Simulation summary

W$_{6}$C$_{5}$ (C2/m)
functional: GGA-PBEsol
elastic Debye temperature θ$_{D}$: 541.7 K

ordered Y$_{2}$Al$_{0.5}$Ga$_{0.5}$N$_{3}$ (R3)
functional: PET-OMat-S+D3(BJ) (machine-learned potential)
elastic Debye temperature θ$_{D}$: 369.8 K

AlInCdO$_{4}$ (R3m)
functional: GGA-PBE
elastic Debye temperature θ$_{D}$: 365.7 K

Hg3ZnS2Te2 (Cm)
functional: PET-OMAD-S (machine-learned potential)
elastic Debye temperature θ$_{D}$: 158.1 K

ordered SnS$_{1.25}$Te$_{0.75}$ (R3m)
functional: r²SCAN
elastic Debye temperature θ$_{D}$: 207.0 K

B$_{4}$N$_{3}$P (Cm)
functional: GGA-PBEsol
elastic Debye temperature θ$_{D}$: 767.1 K

B2 CoAl
functional: optB88-vdW
elastic Debye temperature θ$_{D}$: 607.8 K
lab value: Debye temperature = 630 K (calorimetric, adiabatic low-temperature calorimetry)

Mg2CdZnTeSO2 (Pm)
functional: GGA-PBEsol
elastic Debye temperature θ$_{D}$: 199.6 K

Sc2In2Al3GaO12 (R3)
functional: SevenNet-0 (machine-learned potential)
elastic Debye temperature θ$_{D}$: 588.1 K

ordered In$_{0.5}$Ga$_{0.5}$AlO$_{3}$ (Cm)
functional: SevenNet-0+D3(BJ) (machine-learned potential)
elastic Debye temperature θ$_{D}$: 518.2 K

NiAl$_{3}$ (Pm$\bar{3}$m)
functional: EAM (force field)
elastic Debye temperature θ$_{D}$: 555.2 K

Y$_{4}$P$_{3}$N (Pm$\bar{3}$m)
functional: PET-OMat-S (machine-learned potential)
elastic Debye temperature θ$_{D}$: 435.7 K

Pd$_{4}$V$_{3}$TiSi$_{4}$ (Pm)
functional: SevenNet-l3i5 (machine-learned potential)
elastic Debye temperature θ$_{D}$: 378.7 K

ordered Mg$_{0.25}$Zn$_{0.75}$SiO$_{3}$ (C2)
functional: MACE-MPA-0 (machine-learned potential)
elastic Debye temperature θ$_{D}$: 539.4 K

ordered Ba$_{0.5}$Sr$_{0.5}$Hf$_{0.5}$Ti$_{0.5}$O$_{3}$ (Pmmm)
functional: MACE-MPA-0 (machine-learned potential)
elastic Debye temperature θ$_{D}$: 530.4 K

AlScLu$_{5}$LaO$_{12}$ (Cm)
functional: MACE-MPA-0+D3(BJ) (machine-learned potential)
elastic Debye temperature θ$_{D}$: 357.8 K

ordered LaTa$_{0.5}$Nb$_{0.5}$O$_{4}$ (P2)
functional: MACE-MPA-0 (machine-learned potential)
elastic Debye temperature θ$_{D}$: 395.2 K

HfGeO$_{4}$ (P2$_{1}$/c)
functional: MACE-MPA-0+D3(BJ) (machine-learned potential)
elastic Debye temperature θ$_{D}$: 531.8 K

ordered K$_{0.25}$Rb$_{0.75}$Bi$_{2}$ (P$\bar{4}$m2)
functional: PET-MAD-S 1.6 (machine-learned potential)
elastic Debye temperature θ$_{D}$: 120.8 K

InSc$_{3}$Ga$_{2}$N$_{6}$ (Cm)
functional: PET-OMAD-S (machine-learned potential)
elastic Debye temperature θ$_{D}$: 654.4 K

PbHg2Zn3Se6 (Cm)
functional: PET-MAD-S 1.6 (machine-learned potential)
elastic Debye temperature θ$_{D}$: 142.5 K

AlTiN$_{2}$ (P3m1)
functional: GGA-PBEsol
elastic Debye temperature θ$_{D}$: 717.2 K

LiNaAg2O2 (C2/c)
functional: MACE-MPA-0 (machine-learned potential)
elastic Debye temperature θ$_{D}$: 255.3 K

Hf$_{4}$Zn$_{2}$CaSnO$_{12}$ (Immm)
functional: SevenNet-l3i5 (machine-learned potential)
elastic Debye temperature θ$_{D}$: 445.8 K